Simulation summary

Calculations on Ca2BiIrO6 [P2_1/c, monoclinic] with r²SCAN yield a Ca 3d PDOS at EF (states/eV/Ca atom) of 0.031, a Bi 6s PDOS at EF (states/eV/Bi atom) of 0.078, a Bi 6p PDOS at EF (states/eV/Bi atom) of 0.063, an Ir 5d PDOS at EF (states/eV/Ir atom) of 1.44 and an O 2p PDOS at EF (states/eV/O atom) of 0.21.
With r²SCAN, we obtain for MnPdPt4As [P4/mmm, tetragonal] a volume dependence of the magnetic moment, ∂ln m/∂ln V of 0.24 and a bulk modulus (K) of 199 GPa.
Calculations on C14H12N2O3 [P-1] with r2SCAN+rVV10 yield a ΔE(VB1–VB2) of 0.01 eV.
With r²SCAN, we obtain for Ca3Ag3SiP2 [P-62m] a dNN(Ag–Si) of 2.69 angstrom, a dNN(Ag–P) of 2.75 angstrom and a dNN(Ca–P) of 2.95 angstrom.
Calculations on tetragonal yttrium phosphate with GW (G0W0@r2SCAN) yield a computed smallest valence-to-conduction band separation at the same k-point of 9.29 eV, a renormalisation factor Z at the valence-band maximum of 0.80, a quasiparticle weight at the conduction band minimum of 0.85, a computed electronic band gap Eg with SOC included of 9.25 eV and a computed lowest direct energy gap with spin–orbit effects of 9.29 eV. Measurements on it find an optical gap of 8.55 eV (powder, 7 K, exciton peak in VUV luminescence excitation spectrum).
Calculations on Nb2NiSe6 [C2/m, monoclinic] with r2SCAN+rVV10 yield a Ni 3d PDOS at EF (states/eV/Ni atom) of 0.20, a Nb 4d PDOS at EF (states/eV/Nb atom) of 0.46 and a Se 4p PDOS at EF (states/eV/Se atom) of 0.086.
Calculations on Sr2Au9Bi [R-3m, rhombohedral] with r²SCAN yield an unscreened plasma energy of the conduction electrons of 3.74 eV, a minimum unscreened plasma energy over polarizations of 3.28 eV, a plasmonic quality factor −ε1/ε2 at 633 nm of 0.45, a solar absorptance at zero transmittance of 38 %, a light transmittance τv of a 10 nm layer of 27 % and a width of the hyperbolic region of 0.00 eV.
Calculations on CuZr4Se4S4 [F-43m, cubic] with r²SCAN yield an atomic volume of 22.6 Å3/atom.
Calculations on Sr3Si8P14 [P21/c] with r²SCAN yield a ratio of bulk modulus to shear modulus of 1.47, a speed of longitudinal sound waves of 6.16 km s⁻¹, a speed of sound (transverse waves) of 3.68 km s⁻¹, a Debye sound velocity vD of 4.07 km s⁻¹, a Debye temperature θD of 435 K and a minimal lattice thermal conductivity (k_min) of 0.97 W/(m·K).
Calculations on RhSnIrO6 [P4_2nm, tetragonal] with r²SCAN yield a D(EF) of 0.15 per eV per atom.
With r²SCAN, we obtain for CuPSe2 [Pnma] an average Bader volume per Cu atom of 14.9 Å³, an average Bader volume per P atom of 16.4 Å³ and an average Bader volume per Se atom of 29.9 Å³.
With r²SCAN, we obtain for BaCaZn2 [Amm2, orthorhombic] a mean net atomic charge of Ba from Bader analysis of 1.03 e, a mean net atomic charge of Ca from Bader analysis of 1.25 e and a mean net atomic charge of Zn from Bader analysis of -1.14 e.
With r²SCAN, we obtain for K3LiCu2F9 [P-3m1, trigonal] an average Bader volume per K atom of 16.8 Å³, an average Bader volume per Li atom of 3.0 Å³, an average Bader volume per Cu atom of 7.6 Å³ and an average Bader volume per F atom of 13.1 Å³.
Calculations on CaCu6Ga6 [Immm, orthorhombic] with r²SCAN yield a ΔHf of -0.24 eV per atom.
Calculations on Sr2CoScPO3 [P4/nmm, tetragonal] with r²SCAN yield a main component Vzz of the EFG tensor at Co of -5.19 ×10²¹ V/m², a quadrupole asymmetry parameter for cobalt of 0.00, a magnitude of the Co quadrupole coupling constant of 52.7 MHz, a highest ν_NQR(Co) of 11.3 MHz, a main component Vzz of the EFG tensor at Sc of 6.79 ×10²¹ V/m² and a quadrupole asymmetry parameter for scandium of 0.00.
Calculations on WMnFe [Imma, orthorhombic] with r²SCAN yield a DOS at the Fermi level (SOC included) of 0.85 per eV per atom and an E_coh with spin-orbit coupling of 5.00 eV per atom.